At the HISS+SOC level, Pt1 Se6 Sn1 Ti1 (P312) shows a calculated smallest valence-to-conduction band gap at the same k-point of 1.324 eV and a hole effective mass (harmonic mean over directions) of 0.411 m_0.
At the HISS+SOC level, the (010) facet of Ag1 Ca1 La1 Te3 (P21/m) (8.7-Å-thick slab) shows a calculated smallest valence-to-conduction band gap at the same k-point of 1.825 eV.
At the HSE level, the (110) facet of zinc-blende beryllium polonide (F-43m) (6.2-Å-thick slab) shows a calculated smallest valence-to-conduction band gap at the same k-point of 2.469 eV.
According to HISS+SOC, Cs2 O2 Pb1 (P-1) has a calculated smallest valence-to-conduction band gap at the same k-point of 2.985 eV.
At the TASK level, Cl1 H1 O1 Rb2 (P21/m) shows a calculated smallest valence-to-conduction band gap at the same k-point of 6.689 eV.
According to LDA, potassium sulfhydrate (KHS) (Pmc21) has a calculated smallest valence-to-conduction band gap at the same k-point of 2.735 eV.
At the GGA-PBEsol level, the (11-20) facet of Mg1 Pb1 S2 (R-3m) (3.9-Å-thick slab) shows a calculated smallest valence-to-conduction band gap at the same k-point of 2.898 eV.
According to LDA, a sheet of Hf3 S2 Se6 Ti1 (C2) (2L) (remark: doubtful: the gap is so narrow that the bands may be crossed or inverted) has a calculated smallest valence-to-conduction band gap at the same k-point of 0.132 eV.
According to HSE, the (010) facet of O8 Ti1 Zr3 (Cmmm) (10.2-Å-thick slab) has a calculated smallest valence-to-conduction band gap at the same k-point of 3.488 eV.
According to r²SCAN, the (100) facet of Cd1 Li2 S4 Si1 (I-4) (5.6-Å-thick slab) has a calculated smallest valence-to-conduction band gap at the same k-point of 3.150 eV. In experiments on bulk Cd1 Li2 S4 Si1 (Pmn21), the band gap is 3.76 eV.
At the GGA-PBEsol level, a (10-10) film of CdSe (about 11 Å thick) shows a calculated smallest valence-to-conduction band gap at the same k-point of 1.135 eV.
At the r²SCAN level, the (010) surface of KSnH (P21/m) (11.4 Å film) shows a calculated smallest valence-to-conduction band gap at the same k-point of 0.610 eV.